Simulation summary

YSc2N3 (space group Cmcm)
functional: PET-MAD-S 1.6 (machine-learned potential)
average volume per atom: 14.6 Å³/atom

AgCuPS4 (space group I-4), Ge replacing P, 1 in 5
functional: optPBE-vdW
remark: doubtful: it includes the strain energy of another functional's geometry
energy of substitution: 0.51 eV

clinopyroxene MgGeO3, Mo replacing Mg (site 2 of 2), 8.33% Mo
functional: r2SCANh
remark: doubtful: the moment doesn't fit the electron count, so bands are partly filled on this k-mesh
calculated largest E_g near the Fermi energy: 1.856 eV
calculated HOMO-LUMO gap: 0.000 eV
total magnetic moment per cell: 2.5 Bohr magnetons
largest local spin magnetic moment μ_spin: 1.916 Bohr magnetons
experiment: undoped MgGeO3 (Pbca): optical gap 5.68 eV (polycrystal, 295 K, diffuse reflectance)

LaRu2Ga3 (space group P6/mmm)
functional: r²SCAN
DOS near E_F (about ±0.4 eV): 0.749 states/eV per atom

Na2H6PtO6 (space group P-3), sheet, 1 layer
functional: HISS+SOC
EA: 0.89 eV

Ru2PtGa3 (space group P4/mmm), Co replacing Ru, 1 in 8
functional: BEEF-vdW
remark: doubtful: it includes the strain energy of another functional's geometry
energy of substitution: 0.27 eV

Pt3Ni2Al (010) (space group Cmmm), 17.4 Å film
functional: PBEsol
surface energy σ: 2.25 J/m2

KP (space group P212121), (100) surface, 15.0 Å film
functional: HISS
remark: doubtful: the gap is so narrow that the bands may be crossed or inverted
calculated minimum direct band gap: 0.034 eV

Zr2Ti3Ni2 (010) (space group C2/m), 9.7 Å film
functional: PBEsol
surface energy σ: 2.13 J/m2

Mo2V2S3Te5 (space group P3m1)
functional: rVV10
DOS near E_F (about ±0.4 eV): 0.367 states/eV per atom
spin polarization P close to the Fermi level: -17.07 %
largest local spin magnetic moment μ_spin: 0.897 Bohr magnetons

Bi3TaO7 (space group C2221)
functional: RS-DDH
calculated largest E_g near the Fermi energy: 3.566 eV
calculated HOMO-LUMO gap: 3.566 eV

ZrTiVN4 (space group Cmc21)
functional: PET-OMat-S (machine-learned potential)
remark: doubtful: the cell and its end members may not have kept one structure
ΔE_mix vs. Cmcm ZrTi2N4 and Cmcm ZrV2N4: -10.81 meV/atom

Sn2GeSi (space group C2/m)
functional: PBEsol
calculated E_g: 0.00 eV

NbIr (space group P21/m), (001) surface, 19.5 Å film
functional: PBEsol
work function Φ: 4.07 eV

Mg4Ag2Au4InHg (space group P2/m)
functional: LDA
remark: doubtful: it includes the strain energy of another functional's geometry
ΔE_mix vs. P2/m Mg4Ag6InHg and P2/m Mg4Au6InHg: -33.21 meV/atom

Ir2Sn3 (010) (space group C2/c), 6.0 Å film
functional: HSE06
DOS near E_F (about ±0.2 eV): 0.307 states/eV per atom